Calculated properties

compound; symmetry; system; experiment; method; remark; calculated bandgap energy [eV]
LiCd5O3F5; R3m; -0.5% biaxial strain in the (0001) plane; -; PBE; -; 0.9
Ga2NP; P-4m2; -; -; HSE06; -; 0.3
WSSe; P-6m2; external pressure of 4.5 GPa; WSSe (P3m1): optical gap = 1.9 eV (film, 1 layer, 0 K, photoluminescence); GW (G0W0 from PBE); -; 0.7
Co4GeSi3; R3; +2.25% shear, axes [11-20] and [0001]; -; PBEsol; -; 0.0
Li2NaRbCl6; Pmm2; external pressure of 3 GPa; -; PBE+D3; doubtful; 0.0
Zr3Si3N8; R-3m; -; -; HSE06@PBE; -; 2.3
LuZn3PAs2; P-6m2; -; -; rev-vdW-DF2; -; 0.4
cubic cadmium(II) telluride; -; -1% isotropic strain within the (111) plane; unstrained CdTe (sphalerite, F-43m): band gap = 1.5 eV (at Γ); B3LYP; -; 1.7
Pb2SnSiO8; Cmm2; -; -; PBE; -; 0.0
PdIrGe; P4/nmm; -; -; WC; -; 0.0
Si3Ge5; Cm; -; -; LDA; -; 0.2
YNbO4 (yttrium orthoniobate); P-4m2; -; YNbO4 (C2/c): band gap = 4.1 eV (powder, absorption edge and luminescence excitation); PBE0; -; 3.9
rock-salt aluminium nitride; -; -; AlN (P63mc): band gap = 6.1 eV (direct); BLYP; -; 4.3
Be2Mn; P63/mmc; +1.6% biaxial strain in the (0001) plane; -; TPSS; -; 0.0
SnGeO4; Cmmm; uniaxial strain ∥ [001]: +3%; -; HSE06@PBE; -; 2.1
Ti2CaBaO6; P4/mmm; -; -; B3LYP; -; 3.6